DFT results

With HSE06, we obtain for tetragonal strontium magnesium nitride SrMg$_2$N$_2$ (space group P4mm, #99) a calculated largest gap near E$_F$ of 2.102 eV and a calculated ε(lowest unoccupied) − ε(highest occupied) of 2.102 eV. Calculations on triclinic ZrBr$_2$I$_2$ (space group P-1, #2) with HSE06+D3(BJ) yield a calculated largest gap near E$_F$ of 2.873 eV and a calculated ε(lowest unoccupied) − ε(highest occupied) of 2.873 eV. With DD-r2SCANH, we obtain for Se substituting for Si in Lu2Si2O7 (space group C2/m) (1 in 6) a calculated largest gap near E$_F$ of 7.021 eV and a calculated ε(lowest unoccupied) − ε(highest occupied) of 7.021 eV. Measurements on undoped Lu2Si2O7 (C2/m) find an optical gap of 7.15 eV (10 K, exciton peak in synchrotron VUV luminescence excitation). Calculations on triclinic Pb$_3$SeTe$_2$ (space group P-1, #2) with DD-r2SCANH yield a calculated largest gap near E$_F$ of 0.982 eV and a calculated ε(lowest unoccupied) − ε(highest occupied) of 0.982 eV. Calculations on Mg substituting for Ta (Mg$_\text{Ta}$) (site 2 of 2) in hexagonal strontium tantalum oxide SrTa$_4$O$_{11}$ (space group P6$_3$22, #182) (1 of 8 replaced) with sX-LDA (remark: doubtful) yield a calculated largest gap near E$_F$ of 1.439 eV. Calculations on Cr substituting for Ge in chalcopyrite CdGeAs2 (space group I-42d) (12.5% Cr) with HSE06 yield a calculated largest gap near E$_F$ of 0.501 eV, a calculated ε(lowest unoccupied) − ε(highest occupied) of 0.501 eV, a total spin moment per cell of 2 Bohr magnetons and a largest on-site spin moment of 3.049 Bohr magnetons. Experiment gives undoped CdGeAs2 (I-42d) a band gap of 0.53 eV. Calculations on cubic potassium tantalum bismuth oxide K$_4$Ta$_3$BiO$_{12}$ (space group Im-3m, #229) with PBE0 yield a calculated largest gap near E$_F$ of 3.041 eV and a calculated ε(lowest unoccupied) − ε(highest occupied) of 3.041 eV. Calculations on Bi substituting for Sb (next to 4 Al) in InAl3P2Sb2 (space group R3m) (1 in 8) with GW (G0W0 from HSE06) yield a calculated largest gap near E$_F$ of 1.300 eV and a calculated ε(lowest unoccupied) − ε(highest occupied) of 1.300 eV. With HSE06, we obtain for I substituting for Br (I$_\text{Br}$) in tetragonal Sr$_3$AsClBr$_2$ (space group P4/mmm, #123) (1 of 8 replaced) a calculated largest gap near E$_F$ of 2.247 eV and a calculated ε(lowest unoccupied) − ε(highest occupied) of 2.247 eV. With GW (G0W0 from r2SCAN), we obtain for tetragonal ordered Mg$_{0.5}$Zn$_{0.5}$O (space group P-4m2, #115) a calculated largest gap near E$_F$ of 3.807 eV and a calculated ε(lowest unoccupied) − ε(highest occupied) of 3.807 eV. Experimentally, Mg0.5Zn0.5O (alloy, P63mc) has a band gap of 4.5 eV (film). With HSE06, we obtain for rhombohedral cesium rubidium yttrium iodide CsRb$_2$YI$_6$ (space group R3, #146) a calculated largest gap near E$_F$ of 4.703 eV and a calculated ε(lowest unoccupied) − ε(highest occupied) of 4.703 eV. With DD-r2SCANH, we obtain for a neutral Zr-on-Al antisite defect (Zr$_\text{Al}$) (site 1 of 2) in rhombohedral lead aluminum zirconium oxide PbAl$_2$ZrO$_6$ (space group R3, #146) (supercell size: 70 atoms) a calculated largest gap near E$_F$ of 2.830 eV, a calculated ε(lowest unoccupied) − ε(highest occupied) of 2.169 eV, a total spin moment per cell of 1 Bohr magnetons and a largest on-site spin moment of 0.270 Bohr magnetons. With HSE06, we obtain for monoclinic KMnF$_4$ (potassium tetrafluoromanganate(III)) (space group P2$_1$/c, #14) a calculated largest gap near E$_F$ of 3.712 eV, a calculated ε(lowest unoccupied) − ε(highest occupied) of 3.712 eV and a largest on-site spin moment of 3.783 Bohr magnetons. Measurements on KMnF4 (P21/c) find an ordered moment of 3.06 μB (for Mn, low temperature, neutron diffraction). With HSE06, we obtain for Cu2ZnSnS4 (space group I-4) a calculated largest gap near E$_F$ of 1.429 eV and a calculated ε(lowest unoccupied) − ε(highest occupied) of 1.429 eV. Calculations on monoclinic Ga$_3$InSe$_4$Te$_2$ (space group Cm, #8) with vdW-DF2 yield a calculated largest gap near E$_F$ of 0.400 eV and a calculated ε(lowest unoccupied) − ε(highest occupied) of 0.400 eV. Calculations on Se substituting for P (Se$_\text{P}$) (site 4 of 4) in orthorhombic gallium aluminum phosphide Ga$_6$AlP$_7$ (space group Imm2, #44) (1 of 14 replaced) with PBEsol yield a calculated largest gap near E$_F$ of 1.260 eV and a calculated ε(lowest unoccupied) − ε(highest occupied) of 0.000 eV. Calculations on Si substituting for Al (Si$_\text{Al}$) in orthorhombic zinc chromium aluminum sulfide ZnCrAlS$_4$ (space group Imma, #74) (1 of 4 replaced) with HSE06 (remark: doubtful: the moment doesn't fit the electron count, so bands are partly filled on this k-mesh) yield a calculated largest gap near E$_F$ of 1.414 eV, a calculated ε(lowest unoccupied) − ε(highest occupied) of 0.000 eV, a total spin moment per cell of 11.25 Bohr magnetons and a largest on-site spin moment of 2.878 Bohr magnetons. Calculations on monoclinic ordered Sn$_{0.25}$Ge$_{0.1875}$Si$_{0.5625}$ (space group Pm, #6) with r2SCAN+D3(BJ)-ATM yield a calculated largest gap near E$_F$ of 0.289 eV and a calculated ε(lowest unoccupied) − ε(highest occupied) of 0.289 eV. Calculations on triclinic GaIn$_7$P$_3$As$_5$ (space group P1, #1) with r²SCAN yield a calculated largest gap near E$_F$ of 0.448 eV and a calculated ε(lowest unoccupied) − ε(highest occupied) of 0.448 eV. With HSE06, we obtain for Cd substituting for Na (Cd$_\text{Na}$) (site 1 of 2) in tetragonal sodium magnesium tin selenide Na$_2$MgSnSe$_4$ (space group I-4, #82) (1 of 8 replaced) a calculated largest gap near E$_F$ of 2.406 eV and a calculated ε(lowest unoccupied) − ε(highest occupied) of 0.000 eV. Calculations on a neutral O interstitial in BiSbSe3 (space group Pmn21) (40-atom cell) with HSE06+D3(BJ) yield a calculated largest gap near E$_F$ of 1.329 eV and a calculated ε(lowest unoccupied) − ε(highest occupied) of 1.329 eV. Calculations on a neutral missing Sn atom (v$_\text{Sn}$) in triclinic lead tin sulfide PbSnS$_2$ (space group P-1, #2) (supercell size: 32 atoms) with HSE06 (remark: doubtful: the cells may differ in a second way, such as a distortion that only some of them made, so their differences needn't come from the stated change) yield a calculated largest gap near E$_F$ of 0.631 eV and a calculated ε(lowest unoccupied) − ε(highest occupied) of 0.631 eV. Experiment gives undoped PbSnS2 (Pnma) an optical gap of 1.05 eV. Calculations on a neutral Nb interstitial in ScAlNb2O8 (space group Cm) (36-atom cell) with revPBE0 yield a calculated largest gap near E$_F$ of 3.275 eV, a calculated ε(lowest unoccupied) − ε(highest occupied) of 1.591 eV and a total spin moment per cell of 1 Bohr magnetons. With HSE06, we obtain for trigonal K$_2$SO$_3$ (potassium sulfite) (space group P-3m1, #164) a calculated largest gap near E$_F$ of 6.402 eV and a calculated ε(lowest unoccupied) − ε(highest occupied) of 6.402 eV.